Simulation summary

Compound & Space group & System & Method & Remark & Formation enthalpy [eV per atom] & experimental value \\
\hline
monoclinic HfO2 & P21/c & - & GGA-PBE & doubtful: it includes the strain energy of another functional's geometry & -3.61 & formation enthalpy = -1144.7 kJ/mol (monoclinic, 298 K) \\
ordered Hf₀.₅Ti₀.₅SeTe & P2/m, no. 10 & 2D sheet, 1 layer thick & DFT-LDA & doubtful: it includes the strain energy of another functional's geometry & -0.92 & - \\
TiCo₂Be & Fm3̄m, no. 225 & - & GGA-PBEsol & doubtful: it includes the strain energy of another functional's geometry & -0.46 & - \\
GaBAl₆N₈ & Cm, no. 8 & - & GGA-PBE & - & -1.15 & - \\
chalcopyrite copper aluminum disulfide & - & - & DFT-LDA & doubtful: it includes the strain energy of another functional's geometry & -0.97 & - \\
copper disulfide & Pnnm, no. 58 & - & GGA-PBE & - & -0.10 & - \\
WAu₃ & Fm3̄m, no. 225 & - & GGA-PBEsol & - & 0.52 & - \\
PdNiGaAl & P4mm, no. 99 & - & GGA-PBEsol & - & -0.64 & - \\
NiAuSn₈ & C222, no. 21 & - & DFT-LDA & doubtful: it includes the strain energy of another functional's geometry & -0.07 & - \\
Al₄Sb₂AsBi & I4̄2m, no. 121 & - & GGA-PBE & - & -0.16 & - \\
auricupride (AuCu₃) & - & - & SevenNet-l3i5 (machine-learned potential) & - & -0.04 & formation enthalpy = -28.45 kJ/mol (quoted from Orr) \\
wurtzite CdS & P63mc & - & r²SCAN & - & -0.80 & formation enthalpy = -161.9 kJ/mol (hexagonal) \\
spinel cadmium orthosilicate & - & - & SevenNet-l3i5 (machine-learned potential) & - & -1.70 & - \\
In5P2AsSb2 & Cm & - & GGA-PBEsol & - & -0.12 & - \\
ordered Cd₀.₇₅Zn₀.₂₅Te & P4̄3m, no. 215 & - & GGA-PBE & - & -0.45 & - \\
Mg5AlIn & C2/m & - & DFT-LDA & doubtful: it includes the strain energy of another functional's geometry & -0.03 & - \\
Ti₂NbN₃ & Pmmm, no. 47 & - & r²SCAN & - & -1.70 & - \\
CoNiAl₂ & P4/mmm, no. 123 & - & WC & doubtful: it includes the strain energy of another functional's geometry & -0.60 & - \\
ordered RbCd₀.₅Hg₀.₅F₃ & Fm3̄m, no. 225 & - & RPBE & - & -2.47 & - \\
CsKAg₂TiTe₄ & Pma2, no. 28 & - & SCAN & doubtful: it includes the strain energy of another functional's geometry & -0.80 & - \\
Li2Mg & Cmcm & - & PBE+D3(BJ) & doubtful: it includes the strain energy of another functional's geometry & -0.06 & - \\
BiSbS₂I₂ & Pmc2₁, no. 26 & - & PET-OMat-S+D3(BJ) (machine-learned potential) & - & -0.59 & - \\
MnP-type platinum monogermanide & Pnma, no. 62 & - & MACE-MPA-0 (machine-learned potential) & - & -0.49 & formation enthalpy = -90.79 kJ/mol (direct synthesis calorimetry) \\
Sc₄O₃Se₂S & C2, no. 5 & - & GGA-PBE & - & -2.37 & - \\
ThCr2Si2-type BaRu₂As₂ & - & - & GGA-PBE & - & -0.69 & - \\
indium disilicate & C2/m, no. 12 & - & PBE+D3(BJ) & doubtful: it includes the strain energy of another functional's geometry & -2.24 & - \\
orthorhombic barium metaplumbate & - & - & DFT-LDA & - & -2.03 & - \\
AlIn₂Ga₃N₆ & Cm, no. 8 & - & DFT-LDA & doubtful: it includes the strain energy of another functional's geometry & -0.64 & - \\
Fe₄Ni & I4/m, no. 87 & - & GGA-PBE & - & 0.02 & - \\
CaPd₂P₂ & I4/mmm, no. 139 & - & GGA-PBEsol & - & -0.92 & - \\
CoCuAl₂ & Pmn2₁, no. 31 & - & GGA-PBEsol & - & -0.32 & - \\
LiAgGa₂Te₄ & I4̄, no. 82 & - & PET-MAD-S 1.6+D3(BJ) (machine-learned potential) & - & -0.54 & - \\